DFT results

compound	space group	case	theory	remark	result	experimental value
Mg1 N2 Sn1	Cm	-	DFT (r2SCAN)	-	calculated VBM–CBM gap 0.95 eV	Mg1 N2 Sn1 (alloy, Fm-3m): band gap 2.3 eV
K2CaTiSe4	P-1	P-1 order	DFT (PBEsol)	-	mean atomic volume 26.0 A^3/atom	-
O6 Pb1 Sr2 Zr1	Pmma	-	TM	-	calculated VBM–CBM gap 2.06 eV	-
Cl6 Cs2 Ta1	P$\bar{3}$m1	-	DFT (r2SCAN)	-	enthalpy of formation -1.91 eV/atom	Cl6 Cs2 Ta1 (Fm-3m): formation enthalpy -1711 kJ/mol (single crystal, 298 K)
LaSmBiO2	P4/mmm	-	MACE-MPA-0 (machine-learned potential)	without LO-TO splitting	ω$_{max}$(Γ) 455 cm-1	-
Ag1 Nb1 Pd1	I4mm	-	MACE-MPA-0 (machine-learned potential)	-	enthalpy of formation -0.02 eV/atom	-
Ag2 Bi1 In4 Sb1 Te4	C222	-	hybrid DFT (HSE06)	-	enthalpy of formation -0.31 eV/atom	-
Al4 Ni5 W1	P4/mmm	ε$_{biax}$ = -3% in the (001) plane	DFT (PBEsol)	-	calculated VBM–CBM gap 0.00 eV	-
Ag5 Cu1	Cmmm	under biaxial strain of +3% in the (001) plane, other dimensions fixed	DFT (r2SCAN)	doubtful: the k-mesh, or the interpolation on it, may be too coarse	near-Fermi-level density of states (DOS, window half-width ≈ 0.2 eV) 0.286 states/eV per atom	-
Al3 Ga5 Se7 Te1	P3m1	under biaxial strain of -2.25% in the (0001) plane, other dimensions fixed	SCAN	-	reciprocal of the direction-averaged inverse hole effective mass 0.255 m_0	-
Al12 Nb1 Ti3	Im$\bar{3}$m	-	OFR2	-	reflectance R at λ = 589 nm 49.15 %; refractive index n (λ = 589 nm) 3.058; extinction coefficient at 589 nm 2.754; refractive index n (λ = 193 nm) 0.985; extinction coefficient at 193 nm 3.253	-
Co1 Rh5	P4/mmm	-	WC	-	magnetization M 0.00 Bohr magnetons per atom	-
SrGeS2O8	R-3m	-	r2SCAN0	-	calculated direct band gap 6.412 eV	-
Ge4H8N2S2	C2/c	-	hybrid DFT (HSE06)	-	calculated direct band gap 3.894 eV; reciprocal of the direction-averaged inverse hole effective mass 2.296 m_0	-
As2 Ba2 Ca1	Ibam	-	PET-OMAD-S (machine-learned potential)	-	enthalpy of formation -1.11 eV/atom	-
CsCl-type SrTe	Pm-3m	at 1 GPa	DFT-LDA	-	mean atomic volume 30.7 A^3/atom	-
Al1 H1 S2	Pmn2$_{1}$	-	evGW0@r2SCAN	-	calculated VBM–CBM gap 3.53 eV	-
Mg2 O6 Si1 Zr1	R3	-	DFT (PBEsol)	-	bulk modulus B 202 GPa	-
Cd3 Hg2 S5	Imm2	-	DFT-LDA	doubtful: the gap is so narrow that the bands may be crossed or inverted	calculated direct band gap 0.063 eV	-
Al1 Ga1 S1 Se1 Te1	P1	under biaxial strain of -1.5% in the (100) plane, other dimensions fixed	hybrid DFT (HSE06)	-	calculated direct band gap 2.873 eV; 50th-percentile optical transition energy 6.087 eV	-
Nb3B4	Immm	-	vdW-DF	-	enthalpy of formation -0.73 eV/atom	-
Au1 Cl6 Cs2 H1	I4/mmm	-	DFT (PBEsol)	-	calculated direct band gap 1.738 eV	-
Cu4 Zn1 Zr1	F$\bar{4}$3m	-	hybrid DFT (HSE06)	-	bulk modulus B 129 GPa	-
Pt2 Se8 Ta1 V1	P$\bar{1}$	-	DFT (r2SCAN)	-	calculated VBM–CBM gap 0.00 eV	-
Ge5 Ni4 V2	Ibam	-1% uniaxial strain parallel to [100]	DFT (r2SCAN)	-	mean atomic volume 13.6 A^3/atom	-
Ca4Cu3Zn	Pmm2	-	hybrid DFT (HSE06)	-	calculated VBM–CBM gap 0.00 eV	-
As1 Sb1 Si1 Zn1	I2$_{1}$2$_{1}$2$_{1}$	-	r2SCAN0	-	calculated VBM–CBM gap 1.86 eV	-
Ag5 Sr1	F$\bar{4}$3m	-	HISS	-	mean atomic volume 21.6 A^3/atom	Ag5 Sr1 (P6/mmm): volume 21.29 Å³/atom (diffraction)
Ag2NiAu	P4/mmm	at 6 GPa	HISS+SOC	-	average band velocity magnitude at E$_{F}$ 8.825 10⁵ m/s	-
gamma TiAl	-	-	DFT (PBEsol)	without LO-TO splitting	ω$_{max}$(Γ) 311 cm-1	-
Nb1 Sn6 V2	C222	-	PET-OMat-S (machine-learned potential)	-	lowest zone-center optical phonon frequency (negative if imaginary) 70.09 cm-1	-
Cu7 W6	R$\bar{3}$m	-	hybrid DFT (HSE06)	doubtful: it includes the strain energy of another functional's geometry	enthalpy of formation 0.39 eV/atom	-